Simulation summary

crystal  symmetry  system  theory  calculated electronic band gap [eV]  experimental value
Pd2AuAgSr2Si4  No. 21  -  HSEsol  0.00  -
cubic AlLiK2H6  -  -  hybrid DFT (HSE06)  3.51  -
Ti2Hf2CN3  No. 65  -  GAM  0.00  -
B4P2AsSb  No. 38  -  SCAN+rVV10  0.78  -
8H-carborundum  -  at 4 GPa  DFT (r2SCAN)  2.13  SiC (8H, P63mc) at ambient pressure: band gap = 2.86 eV (indirect, exciton gap)
Al3PdY3Si2  No. 189  -  HSEsol  0.00  -
Al3GaP3As  No. 38  -  N12-SX  2.08  -
aluminium nitride  No. 136  -1% biaxial strain in the (110) plane  B3PW91  5.70  unstrained AlN (hexagonal): band gap = 6.2 eV (300 K, direct)
Hf2TiInC  P4/mmm  -  DFT (LDA)  0.00  -
PdRb2H6  No. 225  +1.6% uniaxial strain along [110], other dimensions held  M05-2X  6.67  -
gallium monosulfide  No. 58  -  hybrid DFT (HSE06)  3.05  GaS (P63/mmc): band gap = 2.5 eV
lanthanum orthoniobate  No. 14  -  DFT (r2SCAN)  2.60  LaNbO4 (C2/c): optical gap = 4.35 eV (from a fit that allows for excitons, at an unstated temperature, by diffuse reflectance, on a powder)